r2SCAN predicts that Hf3SnO8 (#215) has a VRH shear modulus G of 47.81 GPa, a Hill-averaged Young's modulus of 134.7 GPa, an elastic stiffness c11 of 353.4 GPa, an elastic stiffness c12 of 191.6 GPa and an elastic stiffness c44 of 33.12 GPa.
PBEsol gives SmBi2O4Br (#123) an atomic volume of 17.3 Å³ per atom. As measured, it has a volume of 17.56 Å³/atom (diffraction).
vdW-DF-cx gives AlSiCN (#156) (-1.2% biaxial strain in the (0001) plane) an atomic volume of 10.4 Å³ per atom.
PET-OMat-S+D3(BJ) (machine-learned potential) predicts that NbAs2 (niobium diarsenide) (#12) (+1% biaxial strain in the (001) plane) has an atomic volume of 18.0 Å³ per atom. In experiments on unstrained NbAs2 (C2/m), the volume is 18.01 Å³/atom (295 K, diffraction).
HSE06 predicts that BN (boron nitride) (#187) (+1.5% uniaxial strain along [0001]) has a theoretical VBM–CBM gap of 5.68 eV. In the lab, unstrained BN (P-6m2) shows an optical gap of 6.04 eV (deep-UV cryogenic micro-photoluminescence of the exciton).
r2SCAN gives Sc2TeS (#160) (+2% biaxial strain in the (11-20) plane, other dimensions held) a lowest q = 0 optical phonon frequency ν_opt (minus sign if imaginary) of 129.5 1/cm.
PET-OMat-S (machine-learned potential) predicts that Na2HgSiSe4 (#121) has an atomic volume of 25.0 Å³ per atom.
SCAN gives Ti2AlC (R3m) a ΔEf of -0.80 eV/atom.